Simulation summary

Formula & Symmetry & expt. & Theory & Atomic volume [Å^3/atom] \\
\hline
monoclinic Cs$_2$LiNbS$_4$ & No. 5 & Cs2LiNbS4 (P-1): volume 30.37 Å³/atom (diffraction) & DFT-r2SCAN & 32.7 \\
orthorhombic CsCd$_2$ & No. 63 & - & DFT-r2SCAN & 35.6 \\
Pd2InAl & Fm-3m & - & DFT-r2SCAN & 15.9 \\
orthorhombic TlNbOF$_4$ & No. 53 & - & r2SCAN+rVV10 & 15.6 \\
NiAs-type TiTe & - & volume 20.34 Å³/atom (diffraction) & DFT-PBE & 21.4 \\
tetragonal Zr$_2$N & No. 141 & - & DFT-r2SCAN & 16.4 \\
Li2MgSiS4 & Pmn21 & - & DFT-r2SCAN & 20.1 \\
tetragonal Ca$_3$BN$_3$ & No. 123 & volume 14.78 Å³/atom (diffraction) & DFT-HSE06 & 14.7 \\